| compound | symmetry | case | functional | volume per atom [Å³/atom] | measured |
|---|---|---|---|---|---|
| TiSiCSn | Pmm2 | - | rev-vdW-DF2 | 17 | - |
| Li6CdIn5 | P3m1 | -1.6% biaxial strain in the (0001) plane | PBEsol | 18 | - |
| SnGe2Se3 | Immm | - | PET-OMat-S (machine-learned potential) | 24 | - |
| MoHfP2 | Imm2 | -0.8% uniaxial strain along [001] | PBEsol | 16 | - |
| NbVN2 | P-6m2 | - | MACE-MPA-0 (machine-learned potential) | 10 | - |
| HgPb2H6 | I4/mmm | - | PET-OMAD-S (machine-learned potential) | 12 | - |
| InAlN2 | P-4m2 | - | PBE | 13 | - |
| Sn4RuCo | P4/mmm | - | MACE-MPA-0 (machine-learned potential) | 20 | - |
| AlSc3N4 | I4/mmm | - | PBEsol | 11 | - |
| Mo2N | I4_1/amd | - | LDA | 12 | volume 11.76 Å³/atom (diffraction) |
| O'3-NiNaO2 | - | - | PBE | 10 | volume 9.98 Å³/atom (diffraction) |
| body-centered cubic Mg | - | - | PBE+D3 | 23 | Mg (P63/mmc): volume 23.79 Å³/atom (diffraction) |
| InAgCs2Cl6 double perovskite | Fm-3m | at 2 GPa | PBE | 28 | InAgCs2Cl6 (Fm-3m) at ambient pressure: volume 28.68 Å³/atom (213 K, diffraction) |
| Cu7InO4 | C2/m | -1% uniaxial strain along [001] | PBE | 15 | - |
| Si2CO6 | C2 | - | r²SCAN | 10 | - |
| In3As2Sb | I-4m2 | - | r²SCAN | 31 | - |